Simulation summary

formula; symmetry; case; expt.; method; remark; result
DyNiSb; F-43m; -; volume = 20.92 Å³/atom (diffraction); r²SCAN+rVV10; -; volume 20.7 Å^3/atom
Sn₃HgCs₂Se₈; P2₁2₁2₁; -; volume = 33.20 Å³/atom (293 K, diffraction); r²SCAN+rVV10; -; volume 33.4 Å^3/atom
green phase CuYb₂BaO₅; -; -; -; r²SCAN; -; "Yb spin magnetic moment ms 0.92 μ_B; Cu spin magnetic moment ms 0.60 μ_B"
hexagonal La₂O₂S; -; -; formation enthalpy = -1724 kJ/mol, or -3.573 eV/atom (powder, average of compiled experimental values); BLYP; -; heat of formation -3.29 eV atom⁻¹
hauerite (MnS2); Pa-3; -; a = 6.108 Å (C2 (pyrite type), diffraction); rVV10; -; a-axis lattice constant 5.591 Å
YbFe2O4; R-3m; -; -; revPBE; -; "longitudinal elastic wave velocity 5.49 km s⁻¹; shear sound velocity 2.71 km s⁻¹; θD 386 K"
Co3Sn2S2; R-3m; -; saturation moment per atom = 0.124 μB (shandite, single crystal); RPBE; -; magnetic moment 0.14 μB per atom
CuB₂O₄; I4̄2d; -; -; revPBE; -; Cu spin magnetic moment ms 0.64 μ_B
anatase TiO₂; -; -; highest zone-centre phonon = 639 cm⁻¹ (anatase, powder, Raman); rVV10; without LO-TO splitting; highest-frequency Γ mode without LO–TO splitting 609 cm⁻¹
KAl₃S₂O₁₄H₆; R3̄m; -; -; GGA-PBEsol; -; "orientation-averaged shear modulus G 51.0 GPa; orientation-averaged Young's modulus 120 GPa; isotropic transverse contraction ratio 0.179; stiffness matrix element C11 183 GPa; stiffness matrix element C12 45.9 GPa; stiffness matrix element C13 24.4 GPa"
Ti5Ge3; P63/mcm; -; -; SCAN; -; magnetic moment 0.00 μB per atom
Ca₁₀Ge₁₆B₆O₅₁; Pba2; -; -; HSE06+D3; -; heat of formation -2.39 eV atom⁻¹
CdSiP₂ chalcopyrite; -; -; -; AM05; -; "stiffness matrix element C33 109 GPa; stiffness matrix element C44 55.0 GPa; stiffness matrix element C66 53.3 GPa"
PtTe; R3̄m; -; volume = 22.65 Å³/atom (diffraction); optB86b-vdW; -; volume 23.2 Å^3/atom
karelianite (V₂O₃); -; -; a = 4.952, c = 14.005 Å (corundum, 298 K); r²SCAN; -; "a-axis lattice constant 4.962 Å; unit-cell edge length c 13.952 Å"
trippkeite CuAs₂O₄; -; -; -; optB86b-vdW; -; "stiffness matrix element C33 142 GPa; stiffness matrix element C44 7.6 GPa; stiffness matrix element C66 24.3 GPa"
PbAlO(BO3); Pnma; -; volume = 11.33 Å³/atom (diffraction); optB86b-vdW; -; volume 11.6 Å^3/atom
Cs2SnI6; Fm-3m; -; -; HSEsol; the highest polar mode's; Γ-point TO mode frequency 169 cm⁻¹
Eu₂O₆S; C2/c; -; -; revPBE; -; "a-axis lattice constant 13.949 Å; unit cell dimension b 4.299 Å; unit-cell edge length c 8.376 Å; lattice parameter β 107.96 °"
A15 AlNb₃; -; -; formation enthalpy = -77 kJ/mol (powder, 298 K, Knudsen effusion vapour pressure); HSEsol; -; heat of formation -0.24 eV atom⁻¹
chalcopyrite GaCuS₂; -; -; a = 5.35, c = 10.46 Å (chalcopyrite, 298 K); revPBE; -; "a-axis lattice constant 5.417 Å; unit-cell edge length c 10.720 Å"
NiSO₄·H₂O; C2/c; -; volume = 9.49 Å³/atom (113 K, diffraction); DFT-LDA; -; volume 8.9 Å^3/atom
FeK₂Ge₃Se₈; P2₁; -; band gap = 1.95 eV (monoclinic); DFT-LDA; -; calculated energy band gap 0.00 eV
rock-salt SmTe; -; valence configuration includes 4f; Debye temperature = 151 K (NaCl type, 298 K, diffraction, X-ray Debye-Waller factors); HSE; -; θD 189 K
Mn2Mo3O8; P63mc; -; -; r²SCAN; -; calculated smallest direct band-gap energy Eg,dir 1.16 eV
CrNaSi₂O₆ pyroxene; -; -; -; GGA-PBEsol; in its own antiferromagnetic order; magnetic moment 0.00 μB per atom
NH6AsO4; I-42d; -; volume = 9.53 Å³/atom (diffraction); LAK; -; volume 9.2 Å^3/atom
PbF2; Fm-3m; -; highest zone-centre phonon = 257 cm⁻¹ (300 K, Raman scattering); r²SCAN-L; without LO-TO splitting; highest-frequency Γ mode without LO–TO splitting 244 cm⁻¹
MAX-phase V₂GeC; -; -; -; revPBE; -; magnetic moment 0.00 μB per atom
1T-FeI₂; -; -; -; optB88-vdW; in its own antiferromagnetic order; magnetic moment 0.00 μB per atom
MgBr2; P-3m1; -; -; HSE; -; volume 30.8 Å^3/atom
Fe₁₂PbO₁₉; P6₃/mmc; -; a = 5.88, c = 23.02 Å (magnetoplumbite (M-type), 298 K); GGA-PBE; -; "a-axis lattice constant 5.864 Å; unit-cell edge length c 23.112 Å"